- Ca2Co2CuO5 [Amm2]: HSE06 (remark: doubtful: the cells may be in different spin or electronic states, so their differences needn't come from the stated change) maximum local spin moment 1.015 μB
- Ba2NbMoO6 [Fm-3m], at 20 GPa: WC (remark: not the ground state) maximum local spin moment 0.000 μB
- MnPt2Se6 [C2/m], alternating spin-up and spin-down (010) planes: rev-vdW-DF2 maximum local spin moment 2.963 μB, energy referenced to the solution from a ferromagnetic initial guess 9.79 meV per Mn atom
- EuTcGe [Pnma]: PBE+U maximum local spin moment 6.710 μB
- BaGdO6I [P312]: PBEsol+SOC maximum local spin moment 6.724 μB, highest atom-resolved orbital moment m_L in absolute value 0.019 μB
- BaMn2As2 [I4/mmm]: SCAN maximum local spin moment 3.673 μB [measured: ordered moment 3.9 μB (ThCr2Si2 type, for Mn)]
- Ti5Ag3 [P4/mmm]: PBEsol (remark: doubtful) maximum local spin moment 0.544 μB
- RbFeF6 [R-3m], 120° spiral spin structure: WC maximum local spin moment 2.347 μB, ΔE vs. the FM-start solution -1.704 meV per Fe atom
- K2NiPbO4 [P2/m], moments aligned ferromagnetically: r2SCAN+rVV10 maximum local spin moment 1.675 μB
- Na3CrCl6 [P-31c]: r2SCAN+rVV10 maximum local spin moment 2.719 μB
- 2H-CuCrO2: r2SCAN maximum local spin moment 2.744 μB [measured: CuCrO2 (R-3m): ordered moment 2.8 μB (for Cr, give or take 0.2, the largest moment of an elliptical helix, at 5 K, by neutron diffraction, on a single crystal)]
- Ba2MnSe4 [Fmmm], -1% uniaxial deformation along [100]: PBEsol (remark: not the ground state) maximum local spin moment 2.938 μB, strain-induced change in total energy 0.386 meV per atom, σ_uniaxial (tensile > 0) -0.607 GPa
- Ba3FeSn2O9 [P-3m1], +0.8% uniaxial strain along [11-20]: HSE06 maximum local spin moment 3.825 μB
- MnTeO3 [P2_1/c]: mTASK (remark: not the ground state) maximum local spin moment 4.640 μB
- UNBr [P4/nmm]: HSE06+D3(BJ) maximum local spin moment 1.587 μB
- Sr2CoPO6 [Fm-3m]: r2SCAN maximum local spin moment 2.963 μB